First-principles data

Within hybrid DFT (HSE06), stannite CuZn2InS4 is found to have a calculated least direct gap of 2.05 eV and a calculated band gap with spin-orbit coupling of 2.04 eV.
HgZnS2 [R3m] was studied in hybrid DFT (HSE06), where its calculated least direct gap equals 1.39 eV, its density equals 6.00 g/cm³ and its energy above competing phases equals 33 meV/atom.
Within hybrid DFT (HSE06), Cs3SiF7 [P4/mbm] is found to have a calculated least direct gap of 7.89 eV.
Within hybrid DFT (HSE06), cadmium pyroarsenate [C2/c] is found to have a calculated least direct gap of 4.02 eV, a density of 5.31 g/cm³ and an energy above competing phases of -5 meV/atom.
Within hybrid DFT (HSE06), VMo2O6 [P42/mnm] is found to have a calculated least direct gap of 0.80 eV and a density of 5.87 g/cm³.
Experimentally, AgInS2 (I-42d) has a band gap of 1.87 eV (tetragonal chalcopyrite) and a density of 5 g/cm³ (chalcopyrite, low-temperature form). chalcopyrite silver indium sulfide was studied in hybrid DFT (HSE06), where its calculated least direct gap equals 1.52 eV, its density equals 4.80 g/cm³ and its energy above competing phases equals -63 meV/atom.
Experiment gives YPdBi (F-43m) a band gap of 0.1 eV (4.6 K, scanning tunnelling spectroscopy). half-Heusler yttrium palladium bismuthide was studied in hybrid DFT (HSE06), where its calculated least direct gap equals 0.33 eV.
Within HSE06+D3, BiSbSe3 [Pnma] is found to have a calculated least direct gap of 1.27 eV, a density of 7.25 g/cm³ and an energy above competing phases of -2 meV/atom.
AgTa2F12 [P-1] was studied in hybrid DFT (HSE06), where its calculated least direct gap equals 3.19 eV and its calculated band gap with spin-orbit coupling equals 3.18 eV.
Measurements on Li2CdGeS4 (Pmn21) find a band gap of 3.1 eV. Within hybrid DFT (HSE06), wurtzite-stannite Li2CdGeS4 is found to have a calculated least direct gap of 3.50 eV.
Within hybrid DFT (HSE06), chalcopyrite BeSnAs2 [I-42d] is found to have a calculated least direct gap of 1.54 eV and a calculated band gap with spin-orbit coupling of 1.21 eV.
In experiments on In2Ge2O7 (C2/m), the band gap is 4.43 eV. thortveitite-type indium germanate was studied in hybrid DFT (HSE06), where its calculated least direct gap equals 3.89 eV, its density equals 5.67 g/cm³ and its energy above competing phases equals -27 meV/atom.